Simulation summary

W2Mo2Ge3Si5 [Pm] (+1% uniaxial strain along [010]) was studied in DFT-PBEsol, where its calculated energy band gap equals 0.0 eV.
Bi2FeO6Sc [#146] (+1% (0001) biaxial strain) was studied in PBE0, where its calculated energy band gap equals 4.1 eV.
Within DFT-PBEsol, GeSi2Sn [#156] (+1.5% strain along [0001], no Poisson relaxation) is found to have a calculated energy band gap of 0.0 eV.
Within HSE06@PBE, SnSiO4 [P-6m2] is found to have a calculated energy band gap of 4.7 eV.
AgAl2Cu [#10] (-2.4% (001) biaxial strain) was studied in DFT-PBE, where its calculated energy band gap equals 0.0 eV.
AgCo3Ni4 [#10] was studied in optB88-vdW, where its calculated energy band gap equals 0.0 eV.
Within HSE06@PBE, GaLaLi2O4 [#12] (external pressure of 10 GPa) is found to have a calculated energy band gap of 4.2 eV.
Within LAK, Al4In2N3Sb3 [#156] (external pressure of 2 GPa) is found to have a calculated energy band gap of 0.0 eV.
Within WC, Ge3Si5 [#38] (+4.5% (001) biaxial strain) is found to have a calculated energy band gap of 0.0 eV.
CuScO2 [P-6m2] was studied in PBE+U, where its calculated energy band gap equals 0.5 eV. Experiment gives CuScO2 (phase not stated) an optical gap of 3.3 eV.
InNaO8W2 [#3] (lattice fixed to that of CuInW2O8) was studied in DFT-HSE06, where its calculated energy band gap equals 4.6 eV.
Within WC, Ti3WIrCu5 [Amm2] (at 8 GPa) is found to have a calculated energy band gap of 0.0 eV.
Within PBE+D3(BJ), Hf2Se6Zr [#162] (external pressure of 6 GPa) is found to have a calculated energy band gap of 0.0 eV.
Within DFT-r2SCAN, CuGaSSe [P3m1] (+1.5% uniaxial strain along [0001]) is found to have a calculated energy band gap of 0.0 eV. Measurements on unstrained CuGaSSe (I-42d) find an optical gap of 1.92 eV (absorption).
Within r²SCAN0, GeSc2Se2Te2 [#1] is found to have a calculated energy band gap of 1.2 eV.
B2 BaS was studied in DFT-PBE, where its calculated energy band gap equals 1.5 eV. In the lab, BaS (Fm-3m) shows a band gap of 3.78 eV.
Within DFT-PBEsol, ZnGeN2 [R3m] (+1.6% biaxial strain in the (0001) plane, other dimensions held) is found to have a calculated energy band gap of 0.0 eV. In experiments on unstrained ZnGeN2 (Pna21), the band gap is 3.4 eV (direct).
Within PBEsol0, CdHgI4 [#12] is found to have a calculated energy band gap of 2.4 eV.
MgNi4O8Sr [#119] (spin-unpolarized) was studied in DFT-PBEsol, where its calculated energy band gap equals 0.0 eV.
Within PW91, HfNb [#221] is found to have a calculated energy band gap of 0.0 eV. In the lab, HfNb (phase not stated) shows a band gap of 0 eV (a metal, no gap).
MoO5W [#26] was studied in DFT-r2SCAN, where its calculated energy band gap equals 0.0 eV.
Within DFT-PBEsol, GaMgN4ScSn [#6] is found to have a calculated energy band gap of 1.2 eV.
Within DFT (LDA), Ag6Cu6SbSn3 [#25] is found to have a calculated energy band gap of 0.0 eV.
Within AM05, hexagonal-diamond Ge [P63/mmc] (-2.25% uniaxial strain along [11-20], other dimensions held) is found to have a calculated energy band gap of 0.0 eV.
O6PbSnSrTi [#123] (lattice fixed to that of PbSrHfSnO6) was studied in DFT-PBEsol, where its calculated energy band gap equals 1.4 eV.
Within HSE03, MgO [F-43m] is found to have a calculated energy band gap of 5.0 eV. Measurements on MgO (Fm-3m) find a band gap of 7.8 eV (direct).
Within DFT-PBE, Ga5P4As [Imm2] (on the lattice of Al5P4As) is found to have a calculated energy band gap of 1.2 eV. When unstrained Ga5P4As (alloy, F-43m) is measured, the band gap is 2.2 eV (300 K).
Within DFT (LDA), Mo3S6Se2Sn [#156] (remark: doubtful: the gap is so narrow that the bands may be crossed or inverted) is found to have a calculated energy band gap of 0.1 eV.
Au2Br2ClNa [#156] (external pressure of 2 GPa) was studied in HSE03, where its calculated energy band gap equals 0.9 eV.
Within PBE+D4, InAl3PAs3 [Pm] (-2.4% uniaxial strain along [001]) is found to have a calculated energy band gap of 1.2 eV.
I2Mg [#166] (-2.4% (0001) biaxial strain) was studied in HSE06@PBE, where its calculated energy band gap equals 4.0 eV.
Within DFT-PBEsol, GeMgO3Zn [#156] is found to have a calculated energy band gap of 0.8 eV.